DFT-r2SCAN gives KCa2Fe4As4F2 (I4/mmm) a Ca 3d partial density of states at the Fermi level per eV per Ca atom of 0.047, a Fe 3d partial density of states at the Fermi level per eV per Fe atom of 1.08, an As 4s partial density of states at the Fermi level per eV per As atom of 0.011, an As 4p partial density of states at the Fermi level per eV per As atom of 0.084 and a F 2p partial density of states at the Fermi level per eV per F atom of 0.002.
r2SCAN+U predicts that FeNaAs2O7 (C2) has an effective mass of holes in a direction inclined at 22° to [101] of 7.4 m0, a b-axis hole effective mass of 12 m0 and a m*_h (∥ [10−1]) of 14 m0.
r2SCAN+U predicts that RuMnCaO6 (P312) has a mean Ca Bader volume of 12.2 Å^3, a mean Mn Bader volume of 6.5 Å^3, a mean Ru Bader volume of 9.4 Å^3 and a mean O Bader volume of 13.5 Å^3.
DFT-r2SCAN predicts that U3YP4 (Cmmm) has an Y 4d partial density of states at the Fermi level per eV per Y atom of 0.41, a U 6d partial density of states at the Fermi level per eV per U atom of 0.29, a U 5f partial density of states at the Fermi level per eV per U atom of 1.25 and a P 3p partial density of states at the Fermi level per eV per P atom of 0.061.
DFT-r2SCAN predicts that Al2FeVHf2 (Amm2) has a magnitude of the V spin magnetic moment with spin-orbit coupling of 1.08 Bohr magnetons and a total spin magnetization with SOC of 1.62 μB per formula unit.
DFT-r2SCAN gives IrRuMn6 (P4/m) a maximum spin moment within an atomic sphere of 3.63 Bohr magnetons, an average spin splitting within 1 eV below the valence band maximum of 0.137 eV, an average spin splitting in the lowest 1 eV of unoccupied states of 0.093 eV, a maximum current spin polarization of 21 % and an energy of the most stable non-altermagnetic spin configuration with respect to the most stable altermagnetic one of 2.1 meV per magnetic atom.
DFT-r2SCAN gives Sn3ZnNi4La2 (P-4m2) an imaginary part of the interband dielectric function at 0.5 eV of 70, an imaginary part of the interband dielectric function at 0.75 eV of 32, an imaginary part of the interband dielectric function at 1 eV of 22, an imaginary part of the interband dielectric function at 1.25 eV of 19, an imaginary part of the interband dielectric function at 1.5 eV of 19 and an imaginary part of the interband dielectric function at 2 eV of 12.
r2SCAN+U gives MgFeC2O6 (P-1) an electron effective mass for density of states calculations of 5.1 m0, an effective density of states in the conduction band at 300 K of 2.9e+20 per cm³, a gap to the next-higher conduction band in the same spin channel of 0.13 eV, a hole DOS effective mass of 29 m0, a valence band effective density of states N_v at 300 K of 4e+21 per cm³ and a separation of the two highest valence bands in the VBM spin channel of 1.00 eV.
DFT-r2SCAN gives HfYSr2O6 (P21/c) a magnitude of the O spin magnetic moment with spin-orbit coupling of 0.16 Bohr magnetons and a total spin magnetization with SOC of 0.99 μB per formula unit.
DFT-r2SCAN predicts that Tl2TcCl2F4 (C2/m) has a b-axis hole effective mass of 14 m0.
DFT-r2SCAN predicts that Ni2ScGe3 (I4/mmm) has an imaginary part of the interband dielectric function at 0.5 eV of 68, an imaginary part of the interband dielectric function at 0.75 eV of 34, an imaginary part of the interband dielectric function at 1 eV of 26, an imaginary part of the interband dielectric function at 1.25 eV of 23, an imaginary part of the interband dielectric function at 1.5 eV of 21 and an imaginary part of the interband dielectric function at 2 eV of 20.
DFT-r2SCAN gives InNb8 (I4/mmm) a bulk modulus of 164 GPa.
DFT-r2SCAN predicts that TaScMg2O6 (R3) has a volume per atom of 11 Å³ per atom.
DFT-r2SCAN gives the 193Ir Mössbauer spectrum of NbNiRhIr (Pmmm) an isomeric shift of iridium referred to Ir metal of 1.02 mm/s.
DFT-HSE06 gives α-beryllia a calculated lowest direct bandgap of 9.58 eV and a calculated E_g^SOC of 9.58 eV. When it is measured, the band gap is 10.6 eV (wurtzite) and the band gap is 10.59 eV (ground-state structure, not zinc-blende; at Γ).
DFT-r2SCAN gives NbVFe2 (P4/mmm) a 4d-projected electron count per Nb site in the occupied bands of 4.4, a band center ε_4d − E_F of occupied Nb states of -2.34 eV, a 3d-projected electron count per V site in the occupied bands of 3.9, a band center ε_3d − E_F of occupied V states of -2.31 eV, a 3d-projected electron count per Fe site in the occupied bands of 6.7 and a band center ε_3d − E_F of occupied Fe states of -2.61 eV.
DFT-r2SCAN gives Na3Y3ZrS8 (R-3m) an energy separation between the two highest valence bands of 0.00 eV.
DFT-r2SCAN gives Pt3Sc4 (R-3m) an average net Bader charge per Sc atom of 1.63 e and an average net Bader charge per Pt atom of -2.17 e.
DFT-r2SCAN predicts that Sn2Zn2Ca (P21/m) has a nearest-neighbour bond length d(Zn–Sn) of 2.58 Å and a nearest-neighbour bond length d(Ca–Zn) of 3.35 Å.
r2SCAN+rVV10 predicts that Tl2RuCl4F2 (C2/m) has a magnitude of the Ru spin magnetic moment with spin-orbit coupling of 1.11 Bohr magnetons.
DFT-r2SCAN predicts that Al4Pd2YBa (Amm2) has a Ba 5d partial density of states at the Fermi level per eV per Ba atom of 0.68, an Y 4d partial density of states at the Fermi level per eV per Y atom of 1.04, a Pd 4d partial density of states at the Fermi level per eV per Pd atom of 0.14 and an Al 3p partial density of states at the Fermi level per eV per Al atom of 0.47.
DFT-r2SCAN gives Al11PdY (C2/m) a ρλ figure of merit along the worst transport axis of 15.9 ×10⁻¹⁶ Ω m².
DFT-r2SCAN gives MgNi3P2 (C2/m) a colour parameter L* of 75, a redness (a*) of 3, a CIELAB b* of 3 and a chroma in the CIE L*a*b* colour space of 4.
DFT-r2SCAN gives CuBa2F6 (Cmce) a valence band effective density of states N_v at 300 K of 6.5e+20 per cm³, a separation of the two highest valence bands in the VBM spin channel of 0.27 eV and an absolute VBM↑–VBM↓ separation of 0.38 eV.